Simulation summary

formula	space group	functional	r2SCAN high-frequency relative permittivity	experimental value
Ba2SrNbO5(OH)	Cm	r2SCAN	3.82	-
KCl3	P21	r2SCAN	3.15	-
KBiTeS	R3m	r2SCAN	8.77	-
TlF-I	P4/nmm	r2SCAN	4.09	-
tetragonal BeC₄O₄	I-4, tetragonal	r2SCAN	3.13	-
TlSr2NbO6	P21/c	r2SCAN	4.99	-
monoclinic Be₄IBrF₆	Cm, monoclinic	r2SCAN	2.23	-
Sc2Te3	R-3c	r2SCAN	12.07	-
orthorhombic PbLuCuS₃	Cmcm, orthorhombic	r2SCAN	9.03	-
tetragonal MgHg₂ZnS₄	P-4m2, tetragonal	r2SCAN	6.28	-
monoclinic Si₁₇N₂₁	C2/m, monoclinic	r2SCAN	4.20	-
trigonal NaGeIO₆	P312, trigonal	r2SCAN	3.11	-
TiO2-II	Pbcn	r2SCAN	6.69	TiO2 (P42/mnm): electronic permittivity = 6.34 (average over crystal directions)
monoclinic Zn₂P₂Se₆	C2/m, monoclinic	r2SCAN	7.56	-
monoclinic Li₁₀Hf₂MoN₈	C2/m, monoclinic	r2SCAN	5.55	-
PbHg2Br3Cl3	R3	r2SCAN	4.88	-
tetragonal LiBiS₂	I4₁/amd, tetragonal	r2SCAN	15.60	-
orthorhombic LaRhS₃	Cmcm, orthorhombic	r2SCAN	14.77	-
SrGa2AsH2	P1	r2SCAN	9.92	-
tetragonal ZrOSe	P4/nmm, tetragonal	r2SCAN	11.20	-
orthorhombic Ca₂TiO₄	Pnma, orthorhombic	r2SCAN	3.26	-
NaBrCl2	R-3m	r2SCAN	3.07	-
rhombohedral BiBr₃	R-3c, rhombohedral	r2SCAN	5.80	-
tetragonal SiS₂	-	r2SCAN	4.85	-
orthorhombic SrBiO₂Br	Cmcm, orthorhombic	r2SCAN	4.17	-
trigonal ZnHfN₂	P3m1, trigonal	r2SCAN	7.47	-
monoclinic Nd₂Ti₂O₇	P2₁, monoclinic	r2SCAN	5.08	-
CsGaSe₂-mC16	-	r2SCAN	4.17	-
orthorhombic La₃SbO₇	Cmcm, orthorhombic	r2SCAN	4.18	-
rhombohedral LiTaMoO₆	R3, rhombohedral	r2SCAN	5.30	-
Na2Ga2S3	C2/m	r2SCAN	4.82	-
CdInGaS4	R3m	r2SCAN	5.92	-